Formula, Space group, Case, Functional, Result, lab value
Pb5Sb2Te5, "P3m1, no. 156", -, r2SCAN+rVV10, net magnetization 0.00 Bohr magnetons per atom, -
BeP2Si3, "I-4m2, no. 119", -, r²SCAN, formation energy -0.26 eV/atom, -
AsIn3Se3, "P3m1, no. 156", -, r2SCAN+rVV10, theoretical density 5.64 g/cm³; E_hull (compound itself excluded from the hull) 20 meV per atom; energy of cohesion 3.29 eV/atom, -
BInN2, "R-3m, no. 166", -, HSE, net magnetization 0.00 Bohr magnetons per atom, -
CsTaMoO6, Ima2, -, r²SCAN, electronic dielectric constant 4.64; minimum optical phonon frequency at q = 0 -16 cm^-1; highest optical phonon frequency for q → 0 including the nonanalytic term 958 cm^-1, -
aluminum orthotantalate (AlTaO4), "P2/c, no. 13", temperature: 300, "Boltzmann equation in PET-MAD, on a structure that the potential relaxed and DFT didn't", "κ_C/(κ_P + κ_C) at room temperature (phonon BTE, ML potential) 4 %; τ_4ph⁻¹/τ_tot⁻¹ for heat-carrying phonons at room temperature (machine-learned potential, Boltzmann equation) 3 %; phonon mean free path at 50% cumulative lattice thermal conductivity at room temperature (BTE, machine-learning potential) 34.6 nm", -
CaPo2SbY2, "P-3m1, no. 164", -, r2SCAN+rVV10, net magnetization 0.00 Bohr magnetons per atom, -
SmTh, "Fd-3m, no. 227", -, r²SCAN, cell volume per atom 32.6 Å^3/atom, -
zinc carbodiimide (ZnCN2), "R3m, no. 160", -, r²SCAN, cell volume per atom 13.5 Å^3/atom, "ZnCN2 (I-42d): volume 13.16 Å³/atom (293 K, diffraction)"
BaIn2Sb2, "P-6m2, no. 187", -, r2SCAN+rVV10, cell volume per atom 35.3 Å^3/atom, -
As5BeCuGe3, "P1, no. 1", -, r²SCAN, cell volume per atom 21.0 Å^3/atom, -
BaMn2P2, "I4/mmm, no. 139", -, r2SCAN+rVV10, computed VBM–CBM gap 0.39 eV, -
beta-barium metaborate, -, -, HSE, electronic dielectric constant 2.58; minimum optical phonon frequency at q = 0 48 cm^-1; highest optical phonon frequency for q → 0 including the nonanalytic term 1565 cm^-1, -
CaF2MoO3, "Cc, no. 9", -, r²SCAN, theoretical density 3.63 g/cm³; E_hull (compound itself excluded from the hull) 48 meV per atom; energy of cohesion 5.52 eV/atom, -
BFO3Pb2, "Cm, no. 8", -, G₀W₀@r2SCAN (with r2SCAN's spin-orbit coupling added), computed G0W0+SOC direct band gap 5.35 eV; smallest vertical gap minus band gap by single-shot GW including spin-orbit effects 0.31 eV, -
BrF2Sb, "Ama2, no. 40", -, r2SCAN+rVV10, cell volume per atom 21.4 Å^3/atom, -
HgV2O6, C2/m, -, HSE, computed lowest direct bandgap 3.97 eV, -
NdO2Rb, "R-3m, no. 166", -, r²SCAN, theoretical density 5.75 g/cm³; E_hull (compound itself excluded from the hull) -109 meV per atom, -
Au3Cs2Hg, "Pmma, no. 51", -, r2SCAN+rVV10, computed VBM–CBM gap 0.00 eV, -
CaMn2Sb2, "P-3m1, no. 164", start: r²SCAN, G₀W₀@r2SCAN, r2SCAN+G0W0 band gap 0.94 eV; smallest same-spin direct gap from G0W0 on top of r²SCAN 1.85 eV; splitting between majority- and minority-spin conduction band minima in r²SCAN-based G0W0 0.00 eV; VBM spin splitting from G0W0 with an r2SCAN starting point 0.00 eV, -
Au2InLi4Sn, "P-4m2, no. 115", -, r²SCAN, net magnetization 0.00 Bohr magnetons per atom, -
Br2Na2OTl2, "I4/mmm, no. 139", -, rev-vdW-DF2, net magnetization 0.00 Bohr magnetons per atom, -
Ag2BaSe4Si, "I222, no. 23", -, DD-r2SCANH with spin-orbit coupling, DD-r²SCANH E_g(min. direct) − E_g(fundamental) 0.20 eV, -
stannite-type Cu2HgSiTe4, -, -, r2SCAN+rVV10, theoretical density 6.53 g/cm³; E_hull (compound itself excluded from the hull) -5 meV per atom; energy of cohesion 3.11 eV/atom, "density 6.5416 g/cm³ (tetragonal, calculated from X-ray cell)"